Simulation summary

Formula & Symmetry & System & Functional & Remark & top zone-centre optical mode [cm⁻¹] & expt. \\
\hline
tetragonal Sr3CaCu2 & P4/mmm & - & SevenNet-0 (machine-learned potential) & without LO-TO splitting & 122 & - \\
tetragonal B3N2P & I-4m2 & at 20 GPa & r2SCAN & without LO-TO splitting & 1114 & - \\
orthorhombic Sc2HfC2 & Immm & - & MACE-MPA-0 (machine-learned potential) & without LO-TO splitting & 575 & - \\
trigonal RbCdYBr6 & P312 & - & r2SCAN & without LO-TO splitting & 201 & - \\
orthorhombic WAlO4 & Cmmm & -3% uniaxial strain along [001] & PET-OMat-S (machine-learned potential) & doubtful: it relaxed to a cell whose proportions differ from the given one's by over 8%; without LO-TO splitting & 834 & - \\
orthorhombic BaAsF & Cmcm & +2% biaxial strain in the (001) plane, other dimensions held & PET-MAD-S 1.6 (machine-learned potential) & without LO-TO splitting & 231 & - \\
Ba2Ag2SeTeBr2 & P4mm & - & PBEsol & without LO-TO splitting & 154 & - \\
cubic ScZr3O & Pm-3m & - & r2SCAN & without LO-TO splitting & 444 & - \\
orthorhombic RuIr5 & Cmmm & - & HSE06 & without LO-TO splitting & 231 & - \\
monoclinic NbSn2PtSe8 & P2/m & - & r²SCAN+D3(BJ) & without LO-TO splitting & 230 & - \\
α-quartz germania & P3_121 & - & rigid-ion Morse (force field) & without LO-TO splitting & 1041 & highest zone-centre phonon 960 cm⁻¹ (Raman) \\
BaSrPt2Ga2Sn4 & Amm2 & - & PBEsol & without LO-TO splitting & 212 & - \\
tetragonal B2NP & P-4m2 & -1.2% biaxial strain in the (110) plane & r2SCAN & without LO-TO splitting & 1005 & - \\
Co2AlGe & P4/mmm & - & PBEsol & without LO-TO splitting & 354 & - \\
Ni2B & I4/mcm & -1.2% uniaxial strain along [001] & HSE06 & without LO-TO splitting & 461 & - \\
cubic Al3BN4 & P-43m & at 1.5 GPa & r2SCAN & without LO-TO splitting & 791 & - \\
monoclinic Y5Ge & C2/m & - & PBEsol & without LO-TO splitting & 224 & - \\
orthorhombic InBPSb & Pmm2 & - & HSE12s & without LO-TO splitting & 800 & - \\
monoclinic Pt2AgAu & P2/m & - & r2SCAN & without LO-TO splitting & 196 & - \\
orthorhombic HfSiGe2O8 & Cmmm & - & PET-MAD-S 1.6 (machine-learned potential) & without LO-TO splitting & 875 & - \\
tetragonal CaAuZn2Si & I4mm & -2.4% uniaxial strain along [100] & r2SCAN & without LO-TO splitting & 335 & - \\
orthorhombic Rh2PtCuAl4 & C222 & - & HSE06 & without LO-TO splitting & 464 & - \\
monoclinic MgCu2SiSeTe3 & Cm & +0.75% biaxial strain in the (001) plane & PBEsol & without LO-TO splitting & 363 & - \\
rock-salt cadmium oxide & - & -0.8% biaxial strain in the (001) plane & HSE06 & without LO-TO splitting & 271 & unstrained CdO (rocksalt, Fm-3m): highest zone-centre phonon 262 cm⁻¹ (infrared measurements) \\